1. Ti4ZnGaN2 (P-3m1), 2 + 2 superlattice: SOGGA ΔH_f -1.26 eV atom⁻¹
2. Ni₄BC (P6̄m2), SL with (m, n) = (1, 1): HSE06 calculated electronic band gap 0.00 eV
3. CoMnN₂ (P4̄m2), SL with (m, n) = (1, 1): r²SCAN density ρ 6.244 g/cm^3, average nearest-neighbor distance 1.816 angstrom, lattice parameter a 2.991 angstrom, unit-cell parameter c 4.218 angstrom, average nearest-neighbor distance around Co (CN = 4) 1.859 angstrom, average nearest-neighbor distance around Mn (CN = 4) 1.802 angstrom
4. GaNi₂SrSi (P4/nmm): HSE06 (remark: doubtful: it relaxed to a cell whose proportions differ from the given one's by over 8%) ΔH_f -0.45 eV atom⁻¹
5. Zn₂RhMn (P4/mmm): PBEsol (remark: doubtful) spin-orbit-induced magnetic anisotropy energy (positive for an easy axis) 0.040 meV per atom, MAE per unit volume (positive for easy-axis anisotropy) 0.485 MJ/m³
6. Cu₂Au (Cmcm): MACE-MPA-0 (machine-learned potential) ΔH_f -0.04 eV atom⁻¹
7. α-cristobalite silica (P4₁2₁2): HSE06+BSE electron–hole binding energy of the lowest direct excitonic state 1.376 eV, index of refraction n at a wavelength of 589 nm accounting for electron-hole attraction 1.564 [lab value: refractive index 1.487 (low-cristobalite, at 589 nm, 298 K, synthetic, mean index, white light, immersion); SiO2 (α-quartz, P3121): exciton binding energy 0.6 eV (single crystal, approximate, absorption edge minus first exciton peak)]
8. Hf2Zr4Pt3Rh3 (Pmmm), 1 + 1 superlattice: r²SCAN DOS within ~0.4 eV of E_F 0.463 states/eV per atom
9. Pd₃Co (P6₃/mmc): PBEsol magnetization M 0.78 μB per atom [lab value: Pd3Co (phase not stated): saturation moment per atom 0.85 μB (extrapolated to 0 K and infinite field, magnetic induction)]
10. In4Sb (P-3m1): vdW-DF3-opt2 (remark: doubtful: it includes the strain energy of another functional's geometry) ΔH_f 0.04 eV atom⁻¹
11. CdMgTeSe (P4mm), SL with (m, n) = (4, 4): PBEsol volume per atom 24.1 Å³ per atom
12. Ta5V5Ru2 (Pmmm), 1 + 1 superlattice: r²SCAN average nearest-neighbor distance around Ta (CN = 8) 2.714 angstrom
13. Co₂Ir₄MoTa (Pm), SL with (m, n) = (1, 1): PBEsol ΔH_f -0.40 eV atom⁻¹
14. AlCo₄Mn₂Ge (P4/mmm), SL with (m, n) = (1, 1): PBEsol density ρ 8.249 g/cm^3, average nearest-neighbor distance 2.438 angstrom, lattice parameter a 3.986 angstrom, unit-cell parameter c 5.640 angstrom, average nearest-neighbor distance around Ge (CN = 8) 2.434 angstrom, average nearest-neighbor distance around Al (CN = 8) 2.449 angstrom
15. AlZnAuCuSc₄ (P3m1), SL with (m, n) = (3, 3): PBEsol ΔH_f -0.47 eV atom⁻¹
16. TaNb2In (P2/m), 1 + 1 superlattice: r2SCAN+SOC DOS within ~0.4 eV of E_F 0.661 states/eV per atom
17. NbGaBa₂O₆ (Fm3̄m): DD-RSH-CAM calculated electronic band gap 5.92 eV
18. MoNbN₂ (P6₃/mmc): PET-OMat-S (machine-learned potential) ΔH_f -0.79 eV atom⁻¹
19. Fe₃Hf₂As₂ (R3m): PBEsol calculated electronic band gap 0.61 eV
20. Sn₂In₂SrBaH₂ (Pc), SL with (m, n) = (2, 2): HSE06 ΔH_f -0.48 eV atom⁻¹
21. GaInRb₂As₂H₂ (P3m1), SL with (m, n) = (1, 1): MS0 electron effective mass m* 0.08 m_e
22. Co₂Nb (Fd3̄m): HSE06 DOS within ~0.4 eV of E_F 0.840 states/eV per atom
23. LaYAu2O4 (P-6m2), 2 + 2 superlattice: mBJ (remark: doubtful) hole effective mass (harmonic mean over directions) 3.224 m_e
24. Pd₃Ni₃V₂ (Pmmm), SL with (m, n) = (1, 1): r²SCAN average nearest-neighbor distance around Pd (CN = 12) 2.639 angstrom
25. CuAlBr4 (I-4): evGW0@r2SCAN calculated electronic band gap 4.67 eV [lab value: CuAlBr4 (P-42c): optical gap 4.39 eV (powder, diffuse reflectance onset)]
26. Pt₈CeLa (P4/nmm), SL with (m, n) = (2, 2): r²SCAN reflectance (589 nm) 59.02 %, real part of the complex refractive index at 589 nm 3.621, extinction coefficient k at 589 nm 3.741, real part of the complex refractive index at 193 nm 1.307, extinction coefficient k at 193 nm 2.075
27. wolframite-type manganese tungstate: PBEsol (remark: not the ground state) volume per atom 11.2 Å³ per atom [lab value: volume 11.50 Å³/atom (diffraction)]
28. Bi₄Zn₄SrBa (P4/mmm), SL with (m, n) = (1, 1): PET-OMat-S (machine-learned potential) ΔH_f -0.33 eV atom⁻¹
29. GaAlCuAgSe₂Te₂ (P2), SL with (m, n) = (2, 2): HSE06 volume per atom 26.3 Å³ per atom
30. Ni2AgPb (I4/mmm): LDA DOS within ~0.4 eV of E_F 0.678 states/eV per atom
31. Ru₃Ti₂Sb₂ (R3m): PBEsol hole effective mass (harmonic mean over directions) 0.702 m_e
32. CuCo₄W (F4̄3m): PET-OMat-S (machine-learned potential) Voigt–Reuss–Hill shear modulus 90.50 GPa, Hill Young's modulus E_H 237.6 GPa, elastic stiffness constant C11 314.6 GPa, elastic stiffness constant C12 159.6 GPa, elastic stiffness constant C44 100.3 GPa, highest Γ-point phonon frequency of the simulation cell 427.5 1/cm